C2Cl4N3P (#63), -0.75% (010) biaxial strain by HISS => theoretical band gap Eg 5.47 eV
SnSiP2 (#122), in the unit cell of ZnSiP2 by GGA-PBEsol => theoretical band gap Eg 0.00 eV
In2B2PAs3 (#8) by HSE03 => theoretical band gap Eg 0.27 eV
HRhS2 (#31), -0.8% (010) biaxial strain by r²SCAN+D3(BJ) => theoretical band gap Eg 0.55 eV
titanium oxyfluoride (TiOF2) (#15), in the unit cell of VOF2 by HSE06 => theoretical band gap Eg 3.78 eV [measured: unstrained TiOF2 (cubic, Pm-3m): band gap 2.97 eV (powder, UV-Vis diffuse reflectance)]
MgZn3W4O16 (magnesium zinc tungsten oxide) (#5) by HSE06 => theoretical band gap Eg 4.44 eV
B2 lead sulfide by HSE06 => theoretical band gap Eg 0.00 eV [measured: PbS (phase not stated): band gap 0.4 eV (195 K)]
4H-zinc sulfide (#186), -2% [1-100] uniaxial strain by B3PW91 => theoretical band gap Eg 3.55 eV [measured: unstrained ZnS (4H, P63mc): band gap 3.85 eV]
MnRh2Cd4 (P4/mmm) by r²SCAN => theoretical band gap Eg 0.00 eV
ZrNH (P4/nmm) by LDA => theoretical band gap Eg 0.00 eV
Ag2NiSn intermetallic (#156) by r²SCAN => theoretical band gap Eg 0.00 eV
Ge2SiN4 (#122), +1% [001] uniaxial strain by HSE06 => theoretical band gap Eg 4.34 eV